DFT results

compound & symmetry & system & theory & remark & result & lab value \\
\hline
TiGe & #129 & - & DFT (PBEsol) & - & density of states within about 0.2 eV of the Fermi level 0.626 states/eV per atom & - \\
YGa2N3 & Immm & - & DFT (PBE) & - & theoretical band gap 0.65 eV & - \\
tantalum monoboride & #225 & on the lattice of TaC & WC & - & theoretical band gap 0.00 eV & unstrained TaB (Cmcm): band gap 0 eV (a metal, no gap) \\
Ag$_{3}$CuO$_{2}$ & #166 & - & HSE06 hybrid DFT & - & theoretical band gap 1.25 eV & - \\
La2BiAlO6 & P4/mmm & - & DFT-LDA & doubtful & density of states at the Fermi level 0.357 states/eV per atom & - \\
antifluorite magnesium plumbide & - & +0.75% biaxial strain in the (001) plane & EAM (force field) & - & volume 30.6 Å³/atom & unstrained Mg2Pb (Fm-3m): volume 26.62 Å³/atom (diffraction) \\
TaSc & #59 & - & DFT (PBE) & - & density 9.115 g/cm³; mean distance to the nearest neighbour 3.015 Å; lattice constant a 3.022 Å; lattice constant b 4.921 Å; lattice constant c 5.535 Å; mean distance from the Sc site to its 12 nearest neighbours 3.095 Å & - \\
InScN$_{2}$ & #123 & - & DFT (PBE) & without LO-TO splitting & highest zone-center phonon frequency 494 cm-1 & - \\
H$_{2}$CdO$_{2}$ & - & two-dimensional crystal, -2% biaxial strain in its plane & DFT (PBEsol) & - & ionization energy 4.20 eV & - \\
SnTiSr$_{2}$O$_{6}$ & #225 & +2% biaxial strain in the (001) plane & PET-MAD-S 1.6 (machine-learned potential) & - & volume 13.0 Å³/atom & - \\
LaFePtGe2 & I-4m2 & +1.5% biaxial strain in the (001) plane & MACE-MPA-0 (machine-learned potential) & - & volume 19.0 Å³/atom & - \\
Ga$_{7}$InP$_{5}$As$_{3}$ & #8 & +2% uniaxial strain along [010], other dimensions held & DFT (PBE) & - & theoretical band gap 0.63 eV & - \\
Sr3ZrSn2O9 & Cmmm & -1% biaxial strain in the (010) plane & PET-OMAD-S (machine-learned potential) & - & energy relative to the unstrained cell 2.571 meV/atom; mean in-plane stress, positive in tension -3.087 GPa & - \\
GeSi2O6 & C2 & +2% biaxial strain in the (001) plane & HSE06@PBE & - & theoretical smallest direct gap 6.821 eV & - \\
27R-silicon carbide & - & - & PET-MAD-S 1.6 (machine-learned potential) & - & volume 10.4 Å³/atom & volume 10.34 Å³/atom (27-layer polytype, diffraction) \\
Al$_{4}$As$_{3}$P & #215 & - & r2SCAN meta-GGA & - & bulk modulus 80 GPa & - \\
CdCl2-type NiCl2 & R-3m & -1.5% biaxial strain in the (0001) plane & PBE+D3(BJ) & - & largest spin moment on one atom 1.438 μB; energy relative to the unstrained cell 3.740 meV/atom; mean in-plane stress, positive in tension -1.889 GPa & unstrained NiCl2 (R-3m): ordered moment 2.11 μB (for Ni) \\
Sn$_{2}$Ag$_{2}$Ni$_{3}$Pd & #6 & -0.75% biaxial strain in the (010) plane & DFT (PBE) & - & longest distance from Pd to its first shell of neighbours 3.122 Å; strain normal to the (010) plane 0.814 % & - \\
Pd$_{2}$PtHfGe$_{2}$ & #10 & - & DFT (PBE) & - & density of states within about 0.4 eV of the Fermi level 0.558 states/eV per atom & - \\
Al$_{4}$GaAs$_{5}$ & #160 & +2.4% uniaxial strain along [0001] & DFT (PBEsol) & - & mean transverse strain -0.470 % & - \\
PbCsBr$_{2}$Cl & #123 & +0.8% biaxial strain in the (100) plane & SevenNet-0+D3(BJ) (machine-learned potential) & - & volume 40.5 Å³/atom & - \\
cubic boron arsenide & #216 & - & GW (G0W0 from PBE) & - & theoretical band gap 1.76 eV & band gap 1.83 eV (zincblende, single crystal, UV-Vis transmission) \\
elpasolite AlNaRb$_{2}$F$_{6}$ & - & - & WC & - & theoretical smallest direct gap 7.011 eV & - \\
GaIn$_{2}$Sb$_{3}$ & #156 & - & DFT (PBE) & - & bulk modulus 39 GPa & - \\